YSc2InN4 [I4/mmm, tetragonal] (shear strain of +2.25% between the [110] and [001] directions) was studied in r2SCAN meta-GGA (remark: without LO-TO splitting), where its highest-frequency Γ mode without LO–TO splitting equals 541 cm⁻¹.
Within PET-MAD-S 1.6 (machine-learned potential), ZrTiO4 [P2/c] (remark: without LO-TO splitting) is found to have a highest-frequency Γ mode without LO–TO splitting of 796 cm⁻¹. When ZrTiO4 (alloy, Pbcn) is measured, the highest zone-centre phonon is 799 cm⁻¹ (Raman spectroscopy).
Within PET-MAD-S 1.6 (machine-learned potential), HfSi5N8 [I-4] (remark: without LO-TO splitting) is found to have a highest-frequency Γ mode without LO–TO splitting of 986 cm⁻¹.
Within MACE-MPA-0 (machine-learned potential), PbMgS2 [P3m1, trigonal] (remark: without LO-TO splitting) is found to have a highest-frequency Γ mode without LO–TO splitting of 288 cm⁻¹.
GeSe2 [I-42d, tetragonal] was studied in PET-OMat-S (machine-learned potential) (remark: without LO-TO splitting), where its highest-frequency Γ mode without LO–TO splitting equals 280 cm⁻¹.
ScPb2BiO6 [Imm2] was studied in MACE-MPA-0+D3(BJ) (machine-learned potential) (remark: without LO-TO splitting), where its highest-frequency Γ mode without LO–TO splitting equals 715 cm⁻¹.
wurtzite GaN [P63mc, hexagonal] was studied in DFT (PBE) (remark: without LO-TO splitting), where its highest-frequency Γ mode without LO–TO splitting equals 657 cm⁻¹. As measured, it has a highest zone-centre phonon of 692 cm⁻¹ (300 K, inelastic x-ray scattering).
ZrCr3N4 [Cmmm, orthorhombic] was studied in PET-OMat-S (machine-learned potential) (remark: without LO-TO splitting), where its highest-frequency Γ mode without LO–TO splitting equals 603 cm⁻¹.
Within PET-OMAD-S (machine-learned potential), Sc4AlN5 [I4/mmm, tetragonal] (remark: without LO-TO splitting) is found to have a highest-frequency Γ mode without LO–TO splitting of 769 cm⁻¹.
Within MACE-MPA-0 (machine-learned potential), Hg7S2Se5 [R3m, rhombohedral] (remark: without LO-TO splitting) is found to have a highest-frequency Γ mode without LO–TO splitting of 243 cm⁻¹.
YGa3B3 [R3m, rhombohedral] was studied in MACE-MPA-0 (machine-learned potential) (remark: without LO-TO splitting), where its highest-frequency Γ mode without LO–TO splitting equals 927 cm⁻¹.
In7AlN8 [Cm, monoclinic] was studied in GFN1-xTB (tight binding) (remark: without LO-TO splitting), where its highest-frequency Γ mode without LO–TO splitting equals 458 cm⁻¹.